Calculated properties

[DFT (PBEsol)] L12 TiPt3 in Pm-3m (remark: without LO-TO splitting): maximum zone-center phonon frequency (no LO-TO splitting) = 178 cm⁻¹
[rSCAN] cubic ZrNF in F-43m, No. 216 (remark: without LO-TO splitting): maximum zone-center phonon frequency (no LO-TO splitting) = 530 cm⁻¹
[PET-OMAD-S (machine-learned potential)] orthorhombic Mg₃PSb in Pmm2, No. 25 (remark: without LO-TO splitting): maximum zone-center phonon frequency (no LO-TO splitting) = 321 cm⁻¹
[SevenNet-0+D3(BJ) (machine-learned potential)] 1T-SnSe₂ in P-3m1, No. 164, +3% biaxial strain parallel to (0001), zero out-of-plane strain (remark: without LO-TO splitting): maximum zone-center phonon frequency (no LO-TO splitting) = 180 cm⁻¹
[PET-OMat-S+D3(BJ) (machine-learned potential)] HfTi2VO8 in Cm (remark: without LO-TO splitting): maximum zone-center phonon frequency (no LO-TO splitting) = 868 cm⁻¹
[DFT (PBEsol)] hexagonal MoP in P-6m2, No. 187, external pressure of 5 GPa (remark: without LO-TO splitting): maximum zone-center phonon frequency (no LO-TO splitting) = 427 cm⁻¹ [measured: MoP (P-6m2) at ambient pressure: highest zone-centre phonon = 409 cm⁻¹ (single crystal, Raman at room temperature)]
[DFT (PBE)] monoclinic ordered Sc₀.₅In₀.₅N in C2/m, No. 12 (remark: without LO-TO splitting): maximum zone-center phonon frequency (no LO-TO splitting) = 565 cm⁻¹
[PET-OMat-S (machine-learned potential)] Hf2ZrNiSi4 in Pm (remark: without LO-TO splitting): maximum zone-center phonon frequency (no LO-TO splitting) = 407 cm⁻¹
[SCC-DFTB (tight binding)] hexagonal diamond Si in P6₃/mmc, No. 194, +3% (0001) biaxial strain (remark: without LO-TO splitting): maximum zone-center phonon frequency (no LO-TO splitting) = 497 cm⁻¹ [measured: unstrained Si (4-layer polytype, P63/mmc): highest zone-centre phonon = 516 cm⁻¹ (powder, Raman at room temperature)]
[DFT (PBEsol)] Ba2ZrTiO6 in Fm-3m, +1.5% uniaxial strain along [110], other dimensions held (remark: without LO-TO splitting): maximum zone-center phonon frequency (no LO-TO splitting) = 761 cm⁻¹
[PET-OMAD-S (machine-learned potential)] orthorhombic ordered Zr₀.₅Hf₀.₅Si in Pmmn, No. 59 (remark: without LO-TO splitting): maximum zone-center phonon frequency (no LO-TO splitting) = 358 cm⁻¹
[DFT (PBE)] CdZnO2 in R3m, +2% biaxial strain in the (0001) plane (remark: without LO-TO splitting): maximum zone-center phonon frequency (no LO-TO splitting) = 499 cm⁻¹
[DFT (PBE)] Ga2PAs in Cm (remark: without LO-TO splitting): maximum zone-center phonon frequency (no LO-TO splitting) = 348 cm⁻¹
[PET-OMat-S+D3(BJ) (machine-learned potential)] monoclinic ordered H₂Mg₀.₅Zn₀.₅O₂ in C2/m, No. 12, ε = +1.5% along [010], all other strain components zero (remark: without LO-TO splitting): maximum zone-center phonon frequency (no LO-TO splitting) = 3742 cm⁻¹
[SevenNet-l3i5 (machine-learned potential)] orthorhombic ordered Ta₀.₅Nb₁.₅AsBi in Pmm2, No. 25 (remark: doubtful: it relaxed to a cell whose proportions differ from the given one's by over 8%; without LO-TO splitting): maximum zone-center phonon frequency (no LO-TO splitting) = 261 cm⁻¹
[SevenNet-l3i5 (machine-learned potential)] orthorhombic Ti₂NbN₃ in Immm, No. 71 (remark: without LO-TO splitting): maximum zone-center phonon frequency (no LO-TO splitting) = 542 cm⁻¹
[DFT (PBEsol)] rhombohedral CsGeCl₃ in R3m, No. 160 (remark: without LO-TO splitting): maximum zone-center phonon frequency (no LO-TO splitting) = 169 cm⁻¹ [measured: highest zone-centre phonon = 237 cm⁻¹ (powder, unpolarised Raman)]
[DFT (PBE)] cubic perovskite CsCdF3 in Pm-3m (remark: without LO-TO splitting): maximum zone-center phonon frequency (no LO-TO splitting) = 341 cm⁻¹
[DFT (PBE)] NbSe2, sheet, +1% biaxial strain in its plane (remark: without LO-TO splitting): maximum zone-center phonon frequency (no LO-TO splitting) = 279 cm⁻¹
[PET-OMat-S (machine-learned potential)] WNbAlC in P-3m1 (remark: without LO-TO splitting): maximum zone-center phonon frequency (no LO-TO splitting) = 638 cm⁻¹
[rigid-ion Morse (force field)] MgCoO2 in Pmn21 (remark: not the ground state; without LO-TO splitting): maximum zone-center phonon frequency (no LO-TO splitting) = 615 cm⁻¹
[DFT (PBE)] NaLiC2 in Imm2, +2% biaxial strain in the (010) plane (remark: without LO-TO splitting): maximum zone-center phonon frequency (no LO-TO splitting) = 1874 cm⁻¹
[DFT-LDA] cubic AgMo₃ in Pm-3m, No. 221 (remark: without LO-TO splitting): maximum zone-center phonon frequency (no LO-TO splitting) = 240 cm⁻¹
[PET-OMat-S (machine-learned potential)] CsCl-type NiTi (remark: without LO-TO splitting): maximum zone-center phonon frequency (no LO-TO splitting) = 203 cm⁻¹
[MACE-MPA-0 (machine-learned potential)] monoclinic Zn₂TiSnO₆ in C2/m, No. 12 (remark: without LO-TO splitting): maximum zone-center phonon frequency (no LO-TO splitting) = 704 cm⁻¹
[SevenNet-0 (machine-learned potential)] rhombohedral Mg₂ZrGeO₆ in R3, No. 146 (remark: without LO-TO splitting): maximum zone-center phonon frequency (no LO-TO splitting) = 649 cm⁻¹
[SevenNet-0 (machine-learned potential)] PtZrP2 in P4/nmm (remark: without LO-TO splitting): maximum zone-center phonon frequency (no LO-TO splitting) = 270 cm⁻¹
[DFT (PBEsol)] rock-salt InN (remark: without LO-TO splitting): maximum zone-center phonon frequency (no LO-TO splitting) = 277 cm⁻¹ [measured: InN (F-43m): highest zone-centre phonon = 457 cm⁻¹ (film, Raman scattering)]
[DFT (PBEsol)] SnPtSe₄, atomically thin sheet, -1% in-plane biaxial strain (remark: without LO-TO splitting): maximum zone-center phonon frequency (no LO-TO splitting) = 240 cm⁻¹
[MACE-MPA-0 (machine-learned potential)] cubic NbPt₃ in Pm-3m, No. 221 (remark: without LO-TO splitting): maximum zone-center phonon frequency (no LO-TO splitting) = 146 cm⁻¹
[PET-OMat-S (machine-learned potential)] trigonal HfNbAlC in P-3m1, No. 164 (remark: without LO-TO splitting): maximum zone-center phonon frequency (no LO-TO splitting) = 617 cm⁻¹
[PET-MAD-S 1.6 (machine-learned potential)] tetragonal YSc₂As₃ in P4/mmm, No. 123 (remark: without LO-TO splitting): maximum zone-center phonon frequency (no LO-TO splitting) = 258 cm⁻¹